Os$_{2}$GaO$_{6}$ [P4$_{2}$/mnm, tetragonal] by DFT (PBEsol) -> formation energy from the elements -1.25 eV/atom
PdMnSr$_{2}$Si [Cmcm, orthorhombic] by DFT (PBE) -> formation energy from the elements -0.41 eV/atom
MoSmBa$_{2}$O$_{6}$ [C2/m, monoclinic] by r2SCAN+U -> formation energy from the elements -3.03 eV/atom
CrTiSc$_{2}$C$_{4}$ [Immm, orthorhombic] by DFT (PBE) -> formation energy from the elements -0.44 eV/atom
Cs2MoICl5 [C2/m] by r2SCAN+U+rVV10 -> formation energy from the elements -1.60 eV/atom
NiMnThGe$_{2}$ [I$\bar{4}$m2, tetragonal] by r2SCAN meta-GGA -> formation energy from the elements -0.63 eV/atom
zincochromite (Cr$_{2}$ZnO$_{4}$) by r2SCAN meta-GGA -> formation energy from the elements -2.28 eV/atom; vs measured: formation enthalpy -1539 kJ/mol (third-law analysis of published high-temperature equilibria)
TcNbN [P4/nmm, tetragonal], non-spin-polarized by r2SCAN meta-GGA -> formation energy from the elements -0.87 eV/atom
Mn3Ti3O8 [P2221] by r2SCAN+U -> formation energy from the elements -2.73 eV/atom
PtZrLuLi [F$\bar{4}$3m, cubic] by r2SCAN meta-GGA -> formation energy from the elements -0.59 eV/atom
IrLuLiSb [F$\bar{4}$3m, cubic] by DFT (PBE) -> formation energy from the elements -0.72 eV/atom
Mo$_{3}$PbSe$_{3}$ [P6$_{3}$/m, hexagonal] by r2SCAN meta-GGA -> formation energy from the elements -0.42 eV/atom
ScMnP [P63mc] by r2SCAN meta-GGA -> formation energy from the elements -0.81 eV/atom
GaHgCuI$_{6}$ [C2, monoclinic] by r2SCAN+rVV10 -> formation energy from the elements -0.38 eV/atom
FeOF [Pmn2$_{1}$, orthorhombic] by HSE06 hybrid DFT -> formation energy from the elements -2.16 eV/atom
Mg$_{4}$H$_{29}$B$_{7}$ [Cm, monoclinic] by r2SCAN meta-GGA -> formation energy from the elements -0.25 eV/atom
V$_{2}$ThSi$_{2}$C [P4/mmm, tetragonal] by r2SCAN meta-GGA -> formation energy from the elements -0.71 eV/atom
2H-MoSe$_{2}$ by r2SCAN+D4 -> formation energy from the elements -0.75 eV/atom; vs measured: formation enthalpy -234.2 kJ/mol (powder, 298.15 K, fluorine-combustion calorimetry)
SnCe$_{3}$ [Pm$\bar{3}$m, cubic] by r2SCAN meta-GGA -> formation energy from the elements -0.52 eV/atom
antifluorite Rb$_{2}$S [Fm$\bar{3}$m, cubic] by r2SCAN meta-GGA -> formation energy from the elements -1.21 eV/atom; vs measured: formation enthalpy -362 kJ/mol (298 K, thermochemical tables)
P$_{3}$N$_{3}$Br$_{3}$F$_{3}$ [Cmc2$_{1}$, orthorhombic] by r2SCAN+D4 -> formation energy from the elements -1.16 eV/atom
PaInO$_{4}$ [P2/c, monoclinic] by r2SCAN+rVV10 -> formation energy from the elements -3.06 eV/atom
Y2Te3 [C2/m] by r2SCAN+rVV10 -> formation energy from the elements -1.55 eV/atom
Sn$_{2}$FeLa [P4/nmm, tetragonal] by r2SCAN meta-GGA -> formation energy from the elements -0.34 eV/atom
K$_{2}$CdN$_{12}$ [I$\bar{4}$, tetragonal] by r2SCAN meta-GGA -> formation energy from the elements 0.15 eV/atom
Mo$_{3}$O$_{3}$Cl$_{11}$ [Cm, monoclinic] by r2SCAN+U+rVV10 -> formation energy from the elements -1.09 eV/atom
LuScCo4B4 [P4/mmm] by r2SCAN meta-GGA -> formation energy from the elements -0.55 eV/atom
Ni$_{2}$Cu$_{3}$SbO$_{6}$ [C2/m, monoclinic] by r2SCAN meta-GGA -> formation energy from the elements -1.08 eV/atom
Co$_{7}$Fe$_{6}$ [R$\bar{3}$m, rhombohedral] by DFT (PBE) -> formation energy from the elements 0.06 eV/atom
BaLi$_{2}$SiSe$_{4}$ [Ama2, orthorhombic] by HSEsol -> formation energy from the elements -1.38 eV/atom
RuSr$_{2}$Si [P4/nmm, tetragonal] by r2SCAN meta-GGA -> formation energy from the elements -0.47 eV/atom
CdHgLa [P6/mmm, hexagonal] by r2SCAN meta-GGA -> formation energy from the elements -0.50 eV/atom